{"formula": "Heusler MnRh₂Sn", "xc": "PET-OMat-S (machine-learned potential)", "formation energy per atom [eV/atom]": -0.4}
{"formula": "monoclinic AgBiO₂", "sg": "C2/m", "xc": "LDA", "volume [Å^3/atom]": 17}
{"formula": "orthorhombic FeNi₈Pt₇", "sg": "Fmmm", "xc": "revPBE", "density of electronic states g(E) within roughly 0.4 eV on either side of the Fermi level [states/eV per atom]": 1.295, "spin polarization near the Fermi level [%]": -43.07, "maximum atom-resolved spin moment [Bohr magnetons]": 3.076}
{"formula": "cubic Rb₂S", "case": "-2% equibiaxial strain in (001)", "xc": "HSE06@PBE", "calculated direct gap Eg,dir [eV]": 3.335}
{"formula": "monoclinic Co₄Mn₂NiO₈Pd", "sg": "C2/m", "xc": "PBE", "⟨dNN⟩ (Mn site, 2-fold coordination) [Å]": 1.912}
{"formula": "NiCu2Al", "sg": "F-43m", "xc": "LAK", "volume [Å^3/atom]": 12}
{"formula": "fluorite-type NiSi₂", "case": "+3% equibiaxial strain in (111)", "xc": "PBEsol", "volume [Å^3/atom]": 14, "experiment": "unstrained NiSi2 (Fm-3m): volume 13.17 Å³/atom (diffraction)"}
{"formula": "trigonal IPTi", "sg": "P3m1", "xc": "PBE+D3(BJ)", "average electron effective mass [m_0]": 0.78}
{"formula": "rhombohedral GaMgO₄Sc", "sg": "R3m", "case": "uniaxially strained by +4.5% along [0001], zero transverse strain", "xc": "PBE", "average electron effective mass [m_0]": 0.39}
{"formula": "rhombohedral ordered Hg₀.₂Mg₀.₈S", "sg": "R3m", "xc": "PBEsol", "hole effective mass (harmonic mean over directions) [m_0]": 0.448, "VRH shear modulus G [GPa]": 17.34, "Young's modulus (Voigt–Reuss–Hill average) [GPa]": 47.34, "elastic tensor component C11 [GPa]": 84.27, "elastic tensor component C12 [GPa]": 51.30}
{"formula": "trigonal BrMn₂Sb", "sg": "P3m1", "xc": "HSE06", "remark": "doubtful: differences from other cells or methods may come from unequal k-meshes, smearings or other settings", "maximum atom-resolved spin moment [Bohr magnetons]": 4.173}
{"formula": "monoclinic InMg₁₀Tl", "sg": "C2", "xc": "revTPSS", "remark": "doubtful: it includes the strain energy of another functional's geometry", "formation energy per atom [eV/atom]": 0.0}